Q: What does PBE+D3(BJ) give for WSe3 (tungsten triselenide) (space group P4/ncc, no. 130) (under biaxial strain of -1% in the (001) plane)?
A: The perpendicular strain ε_⊥ along the (001) normal is 1.516 %.

Task: estimate the r2SCAN result for Y2CrMnO6 (space group P-6m2, no. 187).
Answer: net spin moment 0.7 Bohr magnetons per atom

Q: What does PBE give for HfNb4C5 (space group R-3m) (+1.2% biaxial strain in the (0001) plane)?
A: The strain energy is 5.681 meV per atom and the average in-plane stress (tensile positive) is 6.712 GPa.

Q: What does PBEsol give for MgCdNF (space group P3m1, no. 156)?
A: The formation energy per atom is -1.0 eV per atom.

Q: What does MACE-MPA-0 (machine-learned potential) give for CdFeF4 (space group P4/mmm)?
A: The average volume per atom is 13 Å³ per atom.

Task: estimate the rev-vdW-DF2 result for a two-dimensional structure of HfSe2 (hafnium(IV) selenide).
Answer: conduction band minimum below the vacuum level 5.0 eV

Task: estimate the PBEsol result for LiMn3Fe2O8 (space group R3m).
Answer: lattice constant a 5.724 Å, unit-cell edge length c 13.96 Å, D_calc 5.172 g/cc, mean nearest-neighbour (NN) spacing 1.908 Å, smallest first-neighbour distance of oxygen 1.899 Å and distance from oxygen to the furthest atom in its first coordination sphere 1.954 Å

Task: estimate the r2SCAN result for BaSnHf2O6 (space group Pmm2, no. 25) (under biaxial strain of +1.6% in the (001) plane) (remark: doubtful).
Answer: hole conductivity effective mass (directional harmonic mean) 2.076 m0 and strain energy 6.402 meV per atom

Q: What does HSE06 give for SnPbO2 (space group P4mm, no. 99)?
A: The calculated smallest direct gap is 2.429 eV.

Task: estimate the HSE06@PBE result for CsRbSn2Br6 (space group P4/mmm) (+3% biaxial strain in the (100) plane).
Answer: calculated bandgap energy 1.2 eV

Task: estimate the LDA result for Al (aluminium).
Answer: average DOS within approximately ±0.2 eV of the Fermi level 0.378 states/eV per atom, average Fermi velocity 14.81 10⁵ m/s, G_H 35.43 GPa, Hill-averaged Young's modulus 93.25 GPa, Voigt-Reuss-Hill Poisson ratio ν_VRH 0.316 and speed of sound (longitudinal, polycrystalline) 6.816 km s⁻¹
In the lab, Al (Fm-3m) shows a shear modulus of 26.1 GPa, a Young's modulus of 70.3 GPa (99% purity), a Poisson's ratio of 0.34 and a longitudinal speed of sound of 6420 m/s (298 K, rolled).

Q: What does PET-OMat-S (machine-learned potential) give for MnGaSe2Br (space group P2/m, no. 10) (remark: not the ground state)?
A: The formation energy per atom is -0.4 eV per atom.

Task: estimate the PBEsol result for LiInS2 (lithium indium disulfide) (space group I-42d, no. 122) (cell parameters taken from LiInSe2).
Answer: conduction-band effective mass 0.29 m0

Task: estimate the r2SCAN result for Sr2TiFeO6 (space group Fm-3m) (+3% uniaxial strain along [110], other dimensions held) (remark: doubtful).
Answer: net spin moment 0.4 Bohr magnetons per atom

Task: estimate the SevenNet-0 (machine-learned potential) result for ZrTaC2 (space group P4/mmm).
Answer: G_H 147.8 GPa, Hill-averaged Young's modulus 380.8 GPa, single-crystal elastic constant C11 477.7 GPa, single-crystal elastic constant C12 256.2 GPa, single-crystal elastic constant C13 152.1 GPa and single-crystal elastic constant C33 624.6 GPa

Task: estimate the LDA result for IrPt (space group R-3m) (+3% biaxial strain in the (10-10) plane, other dimensions held).
Answer: average DOS within approximately ±0.2 eV of the Fermi level 1.439 states/eV per atom, average Fermi velocity 4.498 10⁵ m/s, strain energy 58.34 meV per atom and average in-plane stress (tensile positive) 19.91 GPa